Simulation summary

Formula	Space group	System	Method	Remark	Result	measured
SrCuP	P63/mmc	neutral P-site vacancy, 24-atom cell, from the pure elements	SCAN	doubtful: it includes the strain energy of another functional's geometry	formation energy E_f 3.98 eV	-
1T-tantalum disulfide	-	-	optB88-vdW	-	volume per atom 19.7 Å³ per atom	TaS2 (Fmm2): volume = 35.06 Å³/atom (diffraction)
FeNiB2	Amm2	(010) facet, 4.3 Å film	DFT (PBEsol)	-	surface energy per unit area 3.38 J m-2	-
PbSnSSe	R3m	N-on-S substitution, 25% N	DFT (PBEsol)	-	theoretical HOMO-LUMO energy gap ΔE_HL 0.000 eV	-